At the DFT-HSE06 level, monoclinic Bi7O5F11 (space group C2) (remark: it relaxed far from the starting structure) shows a mean atomic volume of 15.2 Å³ per atom. As measured, Bi7O5F11 (C2) has a volume of 14.85 Å³/atom (293 K, diffraction).